Simulation summary

Formula; Symmetry; Case; Method; Remark; Result; expt.
ScInO3; P63/mmc; -; DFT-r2SCAN; -; hole mass (harmonic mean over directions) 1.401 m_e; -
B2 MnZn; Pm-3m; +1.6% biaxial strain in the (001) plane; MACE-MPA-0 (machine-learned potential); -; volume 13.8 Å³ per atom; unstrained MnZn (Pm-3m): volume = 14.47 Å³/atom (diffraction)
MnFeCo6; No. 123; -; DFT-PBEsol; doubtful; "density of states within about 0.2 eV of the Fermi level 1.484 states/eV per atom; spin polarisation near the Fermi level -16.38 %; largest spin moment on one atom 2.557 μB"; -
Ga3AlP3Sb; No. 25; -; DFT-r2SCAN; -; hole mass (harmonic mean over directions) 0.220 m_e; -
beta-titanium; -; -; optB86b-vdW; -; "density of states within about 0.2 eV of the Fermi level 2.208 states/eV per atom; mean Fermi velocity 3.059 10⁵ m/s"; -
L12 Au3Cu; -; +0.5% biaxial strain in the (001) plane; DFT-PBE; -; "mean Fermi velocity 9.003 10⁵ m/s; energy relative to the unstrained cell 0.309 meV/atom; mean in-plane stress, positive in tension 0.574 GPa"; -
Fe3PtB4; Imm2; -; DFT-PBEsol; -; net moment 0.43 μB per atom; -
Ti4Co7Ge6; No. 229; -; DFT-PBE; -; density of states within about 0.4 eV of the Fermi level 0.626 states/eV per atom; -
NbMo2VS8; P-6m2; -; PBE+D3(BJ); -; net moment 0.07 μB per atom; -
MgSnZn2O4; No. 111; +1.6% uniaxial strain along [001]; DFT-PBEsol; doubtful; mean electron mass 0.41 electron masses; -
Mn3Co3Pt2; No. 99; +1% biaxial strain in the (001) plane; DFT (LDA); not the ground state; net moment 2.01 μB per atom; -
Hf2Nb3N5; No. 166; at 5 GPa; DFT-PBEsol; -; density of states within about 0.2 eV of the Fermi level 0.383 states/eV per atom; -
ZrTiMn; No. 74; -; DFT-PBEsol; doubtful: it includes the strain energy of another functional's geometry; energy of formation -0.16 eV per atom; -
CuPt-ordered InSb0.5As0.5; No. 160; +1.2% biaxial strain in the (0001) plane; DFT-r2SCAN; doubtful; density of states within about 0.2 eV of the Fermi level 0.017 states/eV per atom; -
MgSiO3 (magnesium metasilicate); No. 155; -; MACE-MPA-0 (machine-learned potential); -; volume 8.9 Å³ per atom; MgSiO3 (Pbca): volume = 10.39 Å³/atom (diffraction)
AlTe; -; sheet; DFT-PBEsol; -; computed band gap 1.49 eV; -
Sr2TiSnO6; No. 123; -; DFT-HSE06; -; computed smallest direct gap 3.799 eV; -
YOI (yttrium oxyiodide); No. 129; on the lattice of BiOI; PBE+D3(BJ); -; hole mass (harmonic mean over directions) 0.705 m_e; -
AlB2-type holmium diboride; -; -; PBE+U; doubtful; "density of states within about 0.2 eV of the Fermi level 0.325 states/eV per atom; spin polarisation near the Fermi level -2.93 %"; -
Ga2AlSb3; No. 6; -; DFT-r2SCAN; -; "shortest distance from Sb to its first shell of neighbours 2.655 Å; longest distance from Sb to its first shell of neighbours 2.672 Å"; -
Pt3PdSi4; Pm; -; DFT-PBE; -; "density 10.91 g/cm³; mean distance to the nearest neighbour 2.441 Å; lattice constant a 5.634 Å; lattice constant b 3.601 Å; lattice constant c 6.030 Å; β of the conventional cell 90.12 °"; -
Hg3ZnS2Se2; No. 8; -; MACE-MPA-0 (machine-learned potential); -; bulk modulus 47 GPa; -
AuScSe2; No. 156; -; DFT-PBE; doubtful: the gap is so narrow that the bands may be crossed or inverted; computed smallest direct gap 0.019 eV; -
InY2AlN4; No. 115; -0.5% uniaxial strain along [100]; DFT-PBE; -; "energy relative to the unstrained cell 0.112 meV/atom; uniaxial stress, positive in tension -0.481 GPa"; -
Mg2ZnO3; No. 164; +1% biaxial strain in the (11-20) plane; optB88-vdW; -; volume 9.9 Å³ per atom; -
Co3PtNi3; No. 160; -; DFT-PBEsol; -; "density of states within about 0.2 eV of the Fermi level 1.266 states/eV per atom; spin polarisation near the Fermi level -72.99 %; largest spin moment on one atom 1.694 μB"; -
α-nickel(II) sulfide; No. 194; +2.4% biaxial strain in the (0001) plane; PET-OMat-S (machine-learned potential); -; lowest optical phonon at the zone centre (negative if imaginary) 74.21 cm⁻¹; -
CoNi2Cu4; No. 44; +2.25% uniaxial strain along [010]; EAM (force field); -; volume 11.5 Å³ per atom; -
LiSr2Co3O6; No. 69; -; PBE+U; -; energy of formation -1.98 eV per atom; -
Zr5AlSiC3; R3m; -; vdW-DF-C09; -; density of states within about 0.2 eV of the Fermi level 0.326 states/eV per atom; -
Ruddlesden-Popper Ba3Zr2S7; No. 139; -2.4% biaxial strain in the (001) plane; PET-MAD-S 1.6 (machine-learned potential); -; volume 26.0 Å³ per atom; unstrained Ba3Zr2S7 (I4/mmm): volume = 26.55 Å³/atom (295 K, diffraction)
Sc2AlN3; No. 12; -; SevenNet-0 (machine-learned potential); -; lowest optical phonon at the zone centre (negative if imaginary) -142.1 cm⁻¹; -